Calculated properties

Compound	Space group	Case	Theory	Remark	Result	experimental value
Sc3Cu4Sn2	P31m	Zn substituting for Cu (9-fold site), 1 in 12	r²SCAN	-	density of electronic states g(E) within roughly 0.4 eV on either side of the Fermi level 0.515 states/eV per atom	-
triclinic RhCo5Ni4	P1, no. 1	Pd_Ni defect (site 2 of 4), 1-in-12 replacement	HSE	doubtful: the cell isn't fully relaxed	density of electronic states g(E) within roughly 0.4 eV on either side of the Fermi level 0.274 states/eV per atom; spin polarization near E_F -20.80 %; net magnetic moment of the simulation cell (spin only) 44.59 μ_B; maximum site-projected spin moment 2.348 μ_B	-
rhombohedral Ta7V6	R-3m, no. 166	-	BEEF-vdW	-	density of electronic states g(E) within roughly 0.4 eV on either side of the Fermi level 1.043 states/eV per atom	-
tetragonal Pd2Ag2Al	I4/mmm, no. 139	neutral V_Pd defect, cell size N_atoms = 25	HSE	-	density of electronic states g(E) within roughly 0.4 eV on either side of the Fermi level 0.231 states/eV per atom	-
tetragonal MgY2Al	P4/mmm, no. 123	-	HSE	-	density of electronic states g(E) within roughly 0.4 eV on either side of the Fermi level 0.556 states/eV per atom	-
tetragonal TaW2Mo3	P4/mmm, no. 123	-	r²SCAN	-	density of electronic states g(E) within roughly 0.4 eV on either side of the Fermi level 0.463 states/eV per atom	-
orthorhombic UWB4	Cmmm, no. 65	Hf_U defect, 1-in-4 replacement	HSE12	-	density of electronic states g(E) within roughly 0.4 eV on either side of the Fermi level 0.225 states/eV per atom; spin polarization near E_F -6.60 %; maximum site-projected spin moment 1.629 μ_B	-
Mg2Al3B10	P6/mmm	P substituting for B (site 2 of 3), 10% P	r²SCAN	-	density of electronic states g(E) within roughly 0.4 eV on either side of the Fermi level 0.113 states/eV per atom	-
YNpSb2	P4/mmm	-	optPBE-vdW	-	density of electronic states g(E) within roughly 0.4 eV on either side of the Fermi level 1.554 states/eV per atom; spin polarization near E_F 89.48 %; maximum site-projected spin moment 3.752 μ_B	-
hexagonal Sc3Ir2NiSn3	P-62m, no. 189	In_Sn defect, with 11.1% indium	r2SCAN+rVV10	-	density of electronic states g(E) within roughly 0.4 eV on either side of the Fermi level 0.350 states/eV per atom	-
L12 Ni3Fe	Pm-3m	-	LDA	-	density of electronic states g(E) within roughly 0.4 eV on either side of the Fermi level 0.932 states/eV per atom; spin polarization near E_F -57.81 %; maximum site-projected spin moment 2.733 μ_B	ordered moment 3 μB (for Fe, ordered alloy, approximate value, neutron scattering)
tetragonal Mo6CoPt	P4/mmm, no. 123	neutral C_i defect, cell size N_atoms = 32	SCAN+rVV10	-	density of electronic states g(E) within roughly 0.4 eV on either side of the Fermi level 0.887 states/eV per atom	-
orthorhombic Ta2Ni3PdAu2	C222, no. 21	-	BEEF-vdW	-	density of electronic states g(E) within roughly 0.4 eV on either side of the Fermi level 0.768 states/eV per atom; excess enthalpy over a mechanical mixture of I4/mmm TaPd2Au and I4/mmm TaNi2Au 28.24 meV atom⁻¹	-
orthorhombic Sc4ZnS2	Cmcm, no. 63	neutral V_Zn defect, cell size N_atoms = 28	HSE	-	density of electronic states g(E) within roughly 0.4 eV on either side of the Fermi level 0.486 states/eV per atom	-
tetragonal CeAgAs2	P4/nmm, no. 129	-	GGA-PBEsol	-	density of electronic states g(E) within roughly 0.4 eV on either side of the Fermi level 2.249 states/eV per atom; spin polarization near E_F 35.13 %; maximum site-projected spin moment 0.362 μ_B	CeAgAs2 (orthorhombic HfCuSi2 derivative, Pbcm): ordered moment 1 μB (powder, for Ce, neutron diffraction)
tetragonal La2Pd5P2	P4/mmm, no. 123	neutral C_i defect, cell size N_atoms = 36	optB88-vdW	-	density of electronic states g(E) within roughly 0.4 eV on either side of the Fermi level 0.347 states/eV per atom	-
tetragonal Ba2GeBi5	I4mm, no. 107	neutral V_Bi defect (12-fold site), cell size N_atoms = 32	AM05	-	density of electronic states g(E) within roughly 0.4 eV on either side of the Fermi level 0.503 states/eV per atom	-
orthorhombic Zr3Ti4As4	Immm, no. 71	Ge_As defect (8-fold site), with 25% germanium	GGA-PBEsol	-	density of electronic states g(E) within roughly 0.4 eV on either side of the Fermi level 0.733 states/eV per atom	-
monoclinic Ca2LaAl9	C2/m, no. 12	neutral La_i defect, cell size N_atoms = 36	r2SCAN+D4	-	density of electronic states g(E) within roughly 0.4 eV on either side of the Fermi level 0.407 states/eV per atom	-
trigonal BaLaNi2As2	P-3m1, no. 164	Pb_As defect, 1-in-8 replacement	OFR2	-	density of electronic states g(E) within roughly 0.4 eV on either side of the Fermi level 0.735 states/eV per atom	-
Hf2Ta5C7	R-3m	B substituting for C (site 4 of 4), 14.3% B	HSE	-	density of electronic states g(E) within roughly 0.4 eV on either side of the Fermi level 0.218 states/eV per atom	-
hexagonal NbW4MoC6	P-6m2, no. 187	-	HSE	-	density of electronic states g(E) within roughly 0.4 eV on either side of the Fermi level 0.212 states/eV per atom	-
orthorhombic LaIr2Si2	Fmmm, no. 69	-	BLYP	-	density of electronic states g(E) within roughly 0.4 eV on either side of the Fermi level 0.402 states/eV per atom	-
tetragonal V3Te2	I4/mmm, no. 139	P_Te defect, 1-in-10 replacement	rVV10	-	density of electronic states g(E) within roughly 0.4 eV on either side of the Fermi level 0.794 states/eV per atom	-
monoclinic Ti2Pd3	C2/m, no. 12	Mg_Pd defect (next to 7 Pd and 5 Ti), 1-in-18 replacement	GGA-PBEsol	-	density of electronic states g(E) within roughly 0.4 eV on either side of the Fermi level 0.976 states/eV per atom	-
BaMgPdAl	R3m	Ga substituting for Al, 1 in 8	r2SCAN+SOC	-	density of electronic states g(E) within roughly 0.4 eV on either side of the Fermi level 0.673 states/eV per atom	-
ZrNbMo2Cr4C4	I4mm	-	GGA-PBEsol	-	density of electronic states g(E) within roughly 0.4 eV on either side of the Fermi level 0.625 states/eV per atom; Hill shear modulus 156.0 GPa; aggregate Young's modulus Y (VRH) 393.9 GPa; maximum zone-centre phonon frequency ω_max of the modelled cell 720.9 1/cm; excess enthalpy over a mechanical mixture of P4mm NbMoCr2C2 and P4mm ZrMoCr2C2 -0.997 meV atom⁻¹; Poisson's ratio (Voigt–Reuss–Hill average) 0.263	-
L12 Ni3Sn	Pm-3m	Ir substituting for Ni, 1 in 24	GGA-PBEsol	-	density of electronic states g(E) within roughly 0.4 eV on either side of the Fermi level 0.885 states/eV per atom	-
tetragonal Ta2W3TiC6	P4mm, no. 99	-	r²SCAN	-	density of electronic states g(E) within roughly 0.4 eV on either side of the Fermi level 0.386 states/eV per atom	-
NiAs-type SnCu	P63/mmc, no. 194	-	mBEEF	-	density of electronic states g(E) within roughly 0.4 eV on either side of the Fermi level 0.305 states/eV per atom	-
cubic CaYAgAl	F-43m, no. 216	neutral V_Y defect, cell size N_atoms = 32	r2SCAN-L	-	density of electronic states g(E) within roughly 0.4 eV on either side of the Fermi level 0.614 states/eV per atom	-
La8Ge5Sb	I-4	neutral La vacancy (9-fold site), 28-atom cell	LDA	doubtful	density of electronic states g(E) within roughly 0.4 eV on either side of the Fermi level 0.648 states/eV per atom	-